compound	symmetry	functional	unit cell dimension a [angstrom]	b lattice parameter [angstrom]	c [angstrom]	measured
mullite-type PbAlO(BO3)	-	r2SCAN	7.026	5.747	8.044	a = 6.921, b = 5.713, c = 8.021 Å (diffraction, on the paper's own axes)
orthorhombic sodium nitrite	Imm2	vdW-DF3-opt2	3.491	5.416	5.519	a = 3.502, b = 5.379, c = 5.521 Å (30 K, diffraction, on the paper's own axes)